Simulation summary

- SnGe [F-43m]: LDA arithmetic mean of the Voigt and Reuss shear moduli 37.01 GPa, isotropic Young's modulus in the Voigt–Reuss–Hill (VRH) scheme 90.89 GPa, C11 91.63 GPa, C12 37.69 GPa, C44 45.75 GPa
- ZrSnSe3Te, 2D sheet, keeping the ZrTiSe3Te lattice: r2SCAN D(E) averaged from about 0.2 eV below to about 0.2 eV above EF 0.162 states/eV per atom
- ordered SnS1.25Se0.75 [No. 6], ordered Pm structure with 46% unlike-atom pairs: r2SCAN+D3(BJ) formation enthalpy -0.52 eV/atom
- ordered Ge0.5Si0.5O2 [No. 14], +2.25% axial strain in the [001] direction: HSE06@PBE computed min. direct gap 4.993 eV
- ordered Cd0.75Zn0.25Se [No. 4]: PBEsol orientationally averaged effective hole mass (harmonic average) 0.183 m₀
- GaAl5As6 [Pmm2], +1% uniaxial strain along [010]: PBE0@PBE computed min. direct gap 2.634 eV
- InCuO [No. 39]: PBEsol (remark: doubtful: it includes the strain energy of another functional's geometry) formation enthalpy -0.40 eV/atom
- Ge5SiN8 [I-4], +4.5% shear strain between [100] and [001]: r2SCAN (remark: without LO-TO splitting) maximum zone-center phonon frequency (no LO-TO splitting) 897 cm-1
- Fe3Co2Mn [No. 123], -1% isotropic strain within the (001) plane: PBE D(E) averaged from about 0.2 eV below to about 0.2 eV above EF 0.899 states/eV per atom, spin polarization around the Fermi energy 8.55 %, maximum spin magnetic moment on a single atom 2.750 Bohr magnetons, total energy per atom referenced to zero strain 1.824 meV atom⁻¹, average in-plane stress (σxx + σyy)/2 (tensile > 0) -2.278 GPa
- W5Co [No. 65], 2.5 GPa: WC net magnetization 0.27 μB per atom
- NiCuAl4 [No. 65]: PBEsol theoretical density 4.133 g/cm³, average nearest-neighbor distance ⟨dNN⟩ 2.459 angstrom, cell parameter a 5.491 angstrom, unit cell dimension b 8.208 angstrom, lattice constant c 4.103 angstrom, Ni-site bond length averaged over the 10 nearest neighbours 2.516 angstrom
- HfCr2 [P63/mmc]: r2SCAN formation enthalpy 0.11 eV/atom
- LiNbO3-type InFeO3 [R3c]: MACE-MPA-0 (machine-learned potential) (remark: not the ground state) volume per atom 11.9 A^3/atom; vs experimental value: InFeO3 (P63/mmc): volume 11.67 Å³/atom (296 K, diffraction)
- rhombohedral graphite (carbon) [No. 166], relaxed from C2/m: rev-vdW-DF2 theoretical density 2.285 g/cm³, average nearest-neighbor distance ⟨dNN⟩ 1.424 angstrom, cell parameter a 2.466 angstrom, lattice constant c 9.945 angstrom, minimum C–neighbor distance d_min 1.424 angstrom; vs experimental value: a = 2.461, c = 10.061 Å (graphite β, rhombohedral, hexagonal axes); C (phase not stated): density 3.52 g/cm³ (single crystal, 298 K, listed as crystal)
- tetragonal rutile tin dioxide, -2% isotropic strain within the (110) plane: rigid-ion Morse (force field) (remark: without LO-TO splitting) maximum zone-center phonon frequency (no LO-TO splitting) 901 cm-1; vs experimental value: unstrained SnO2 (rutile, P42/mnm): highest zone-centre phonon 779.2 cm⁻¹ (powder, Raman)
- ordered In0.25Ga0.75Sb [No. 160], keeping the InAl3Sb4 lattice: PBE lowest ω_opt(Γ) (< 0 if imaginary) 30.66 cm-1
- Au3PdSb [P2/m]: PET-OMat-S (machine-learned potential) volume per atom 20.1 A^3/atom
- SiZr2TiO8 [No. 25]: MACE-MPA-0 (machine-learned potential) lowest ω_opt(Γ) (< 0 if imaginary) -117.5 cm-1
- ordered HfSn0.5Si0.5O4 [No. 119]: LDA computed min. direct gap 3.231 eV
- CuAu-ordered Ga0.5Al0.5N: HSE03 computed energy gap 3.94 eV
- FeTaO4 (iron(III) tantalate) [No. 12]: LDA (remark: doubtful: it includes the strain energy of another functional's geometry) formation enthalpy -2.39 eV/atom
- Pb3CdSn2Te6 [No. 65]: r2SCAN formation enthalpy -0.40 eV/atom
- MgY2NiCd [No. 65]: PBEsol computed energy gap 0.00 eV
- TaNb4VN6 [No. 174], +1% axial strain in the [1-100] direction: LDA D(E) averaged from about 0.4 eV below to about 0.4 eV above EF 0.232 states/eV per atom
- RuFe2Pd [No. 123], -0.8% axial strain in the [100] direction: PBEsol (remark: doubtful) D(E) averaged from about 0.4 eV below to about 0.4 eV above EF 1.264 states/eV per atom, maximum spin magnetic moment on a single atom 2.822 Bohr magnetons, total energy per atom referenced to zero strain 0.232 meV atom⁻¹, uniaxial tensile stress (negative in compression) -0.626 GPa
- Cs2Ag2TiTe4 [No. 132]: r2SCAN (remark: doubtful: it includes the strain energy of another functional's geometry) formation enthalpy -0.88 eV/atom
- CuCo3 [No. 166]: EAM (force field) lowest ω_opt(Γ) (< 0 if imaginary) 87.67 cm-1
- YTaO4 (yttrium tantalate) [No. 51]: r2SCAN total energy with respect to the Pmn21-ordered phase 167.9 meV atom⁻¹
- WCu [No. 129]: PET-OMat-S (machine-learned potential) volume per atom 14.3 A^3/atom
- Ag3Cu3Sn2 [No. 6], +1.5% isotropic strain within the (001) plane: PBEsol volume per atom 16.3 A^3/atom
- AlB5N6 [No. 38]: HSE06 computed energy gap 3.81 eV
- In4P3As [Pmm2]: HSE06@PBE computed energy gap 1.18 eV